DFT results

Crystal; Space group; Case; Method; Remark; Result; expt.
L12 AgAu3; Pm-3m; -; WC; -; volume 17 Å³ per atom; -
CrB-type NbB; Cmcm; -; DFT-r2SCAN; -; volume 11 Å³ per atom; volume = 11.39 Å³/atom (diffraction)
orthorhombic tridymite (SiO2); C2221; -; BKS (force field); -; volume 15 Å³ per atom; volume = 15.08 Å³/atom (diffraction)
trigonal AlGaAg2O4; P-3m1; -; DFT-PBE; -; "lattice constant a 2.976 Å; lattice constant c 12.45 Å"; -
face-centered cubic Ru; -; neutral single vacancy (Va_Ru), relative to the pure elements, supercell of 27 atoms; AM05; doubtful: it includes the strain energy of another functional's geometry; formation energy 2.8 eV; -
rhombohedral YKS2; R-3m; (11-20) surface, film 4.1 angstroms in thickness; PET-OMAD-S (machine-learned potential); -; surface energy 0.6 J/m²; -
monoclinic AlInPAs; Cm; -; SCAN; -; calculated band gap 1.2 eV; -
hexagonal TiZrN2; P-6m2; -; DFT-PBEsol; doubtful; mean Fermi velocity 4.463 10⁵ m/s; -
monoclinic Pb2Au4P3Sb; Cm; -; DFT-PBEsol; -; formation energy 0.0 eV per atom; -
SnSb2Te4; -; Tl atom occupying a Sn lattice site (Tl_Sn) in a sheet, at an equibiaxial in-plane strain of +1%, 1 of every 4 replaced; DFT-PBEsol; -; "calculated widest gap near the Fermi level 0.447 eV; calculated gap between filled and empty levels 0.000 eV"; -
orthorhombic PtTi2Ba4O10; Cmce; -; DFT-HSE06; -; "calculated widest gap near the Fermi level 3.619 eV; calculated gap between filled and empty levels 3.619 eV"; -
tetragonal SiGe; I-4m2; neutral Cu in an interstitial position (Cu_i), 30-site supercell, μ_Si at the Si-rich limit; PET-OMat-S (machine-learned potential); -; formation energy 1.5 eV; -
rhombohedral HgMgSe2; R3m; (11-20) surface, film 6.4 angstroms in thickness; r2SCAN+D3(BJ); doubtful: it includes the strain energy of another functional's geometry; surface energy 0.5 J/m²; -
zinc-blende GaP; F-43m; (110) surface, 9.7 Å film; HSE06@PBE; -; ionization potential 5.8 eV; ionisation energy = 6.01 eV ((110) face)
trigonal NbTaCN; P3m1; B atom occupying a C lattice site (B_C), substitution level 1/9; MACE-MPA-0 (machine-learned potential); -; substitution energy 0.1 eV; -
rhombohedral CrCuS2; R3m; neutral S antisite on the Cu site (S_Cu), +3% biaxial strain in the (0001) plane, 28-atom supercell; DFT-r2SCAN; -; "net spin moment of the cell 20 μB; largest spin moment on one atom 3.050 μB"; -
monoclinic TiGeSi; C2/c; (001) surface, film 8.7 angstroms in thickness; DFT-PBEsol; -; density of states within about 0.2 eV of the Fermi level 0.783 states/eV per atom; -
NiCu2Al; R-3m; (11-20) surface, 3.9 Å film; EAM (force field); -; surface energy 1.7 J/m²; -
BiNbO4; Pnna; Ge substituting for Bi, 1 in 8; DFT-PBEsol; -; "lattice constant a 5.665 Å; lattice constant b 11.69 Å; lattice constant c 4.985 Å; mean distance from the doped site to its 4 nearest neighbours 1.928 Å; change in volume per atom -0.373 %"; -
Ba2Mg; I4/mcm; -; MACE-MPA-0 (machine-learned potential); -; elastic constant C44 4.90 GPa; -
trigonal Al3GaN3P; P3m1; Zn atom occupying an Al lattice site (Zn_Al) (site 3 of 3), doped with 8.33% zinc; DFT-PBE; -; density of states within about 0.4 eV of the Fermi level 0.046 states/eV per atom; -
tetragonal Al4ZnCu; I422; (100) surface, film 9.3 angstroms in thickness; AM05; -; work function 4.0 eV; -
tetragonal ThHfSi2O8; I-4m2; -; DFT-r2SCAN; -; "density 6.792 g/cm³; mean distance to the nearest neighbour 1.737 Å; lattice constant a 6.889 Å; lattice constant c 6.127 Å; mean distance from Th to its 8 nearest neighbours 2.371 Å; mean distance from Hf to its 8 nearest neighbours 2.242 Å"; -
ZrN; P63/mmc; neutral B interstitial, 36-atom cell, Zr-rich; DFT (LDA); doubtful: it includes the strain energy of another functional's geometry; formation energy 3.4 eV; -
orthorhombic InScYN3; Imm2; neutral Sc antisite on the Y site (Sc_Y), 30-atom simulation cell; DFT-PBEsol; -; "mean outward shift of the defect site's first shell of neighbours -0.072 Å; largest shift of a host atom 0.079 Å"; -
monoclinic SnSiO4; C2; -; DFT-PBEsol; -; formation energy -2.1 eV per atom; -
monoclinic Cr2F5; C2/c; Mo atom occupying a Cr lattice site (Mo_Cr) (6-fold site), substitution level 1/8; DFT (LDA); -; "lattice constant a 7.726 Å; lattice constant b 7.268 Å; lattice constant c 7.013 Å; mean distance from the doped site to its 6 nearest neighbours 2.001 Å; change in volume per atom 2.712 %"; -
orthorhombic MoTiGe2Si2; F222; (110) surface, film 4.2 angstroms in thickness; DFT (LDA); -; calculated band gap 0.0 eV; -
tetragonal MoWTa; I4mm; (100) surface, film 6.4 angstroms in thickness; r2SCAN+rVV10; -; calculated band gap 0.0 eV; -
rhombohedral NiRu; R-3m; (10-10) surface, film 3.7 angstroms in thickness; DFT-PBE; -; calculated band gap 0.0 eV; -
rhombohedral Sb2Se3; R-3m; -; r2SCAN+D4; -; calculated gap between filled and empty levels 0.080 eV; -
orthorhombic Ta2AsP; Imm2; -; PET-MAD-S 1.6 (machine-learned potential); -; "shear modulus (Hill average) 105.1 GPa; Young's modulus (Hill average) 261.8 GPa"; -